Computed values

compound  space group  method  average volume per atom [Å3/atom]  experiment
tetragonal Pd₄SiTe  P4/mmm  r2SCAN  17.7  -
orthorhombic CaAuZn  Pnma  BEEF-vdW  22.6  -
hexagonal SrSn₂  P6₃mc  r2SCAN  33.9  -
orthorhombic Li₂MgIn₃  Pmma  r2SCAN  21.0  -
orthorhombic PtGeSe  Pca2₁  r2SCAN  18.6  volume 18.24 Å³/atom (diffraction)
Rb2GeTeSe2  C2/m  r2SCAN+rVV10  35.6  -
tetragonal BaPt₂P₄  I4/mmm  r2SCAN  19.8  -
LaTe2O5Cl  Amm2  r2SCAN+rVV10  17.5  -
monoclinic ScAgAu₃  Cm  r2SCAN  17.7  -
rhombohedral ScHfBeAl₃  R3̄m  r2SCAN  16.4  -
hexagonal LiBeSb  P6₃mc  r2SCAN  17.0  volume 16.78 Å³/atom (diffraction)
cubic Cs₂BiAuBr₆  Fm3̄m  r2SCAN+rVV10  35.3  -
Ca7Zn4Ga4  P-43m  r2SCAN+rVV10  24.4  -
monoclinic Ta₄Ni₄GeSi₃  Pm  r2SCAN  13.4  -
cubic Os₂MnAl  Fm3̄m  r2SCAN  13.2  -
tetragonal vanadium dihydride (VH₂)  I4/mmm  r2SCAN+rVV10  6.5  VH2 (Fm-3m): volume 6.49 Å³/atom (diffraction)
KNbN2  I-42d  r2SCAN  18.3  -
trigonal Ba₂AcN₂  P3̄m1  r2SCAN+rVV10  28.8  -
cubic dinickel phosphide (Ni₂P)  Fm3̄m  PBEsol  11.6  Ni2P (P-62m): volume 11.17 Å³/atom (diffraction)
BaIn2Te4  P1  r2SCAN+rVV10  38.1  -
LuPb2  I4/mmm  r2SCAN+rVV10  27.4  volume 30.03 Å³/atom (diffraction)
tetragonal FeAuSe₂  I4̄2d  r2SCAN+rVV10  23.1  -
VOBr  P4/mmm  r2SCAN+rVV10  17.4  VOBr (Pmmn): volume 17.92 Å³/atom (diffraction)
Mg2Au2Al  I4mm  r2SCAN  17.4  -